Computed values

- Rb2InSbTe4 (P2/m): HSE06 hybrid DFT calculated bandgap energy 0.8 eV
- LaGe2TaO8 (I-4m2, no. 119): DFT (PBEsol) average volume per atom 13 Å^3/atom
- Ga3Al2P2Sb3 (R3m): r2SCAN meta-GGA heat of formation -0.3 eV per atom
- L12 TiIr3 (Pm-3m), at 2 GPa: HSE12 average volume per atom 14 Å^3/atom; vs expt.: TiIr3 (Pm-3m) at ambient pressure: volume 14.21 Å³/atom (diffraction)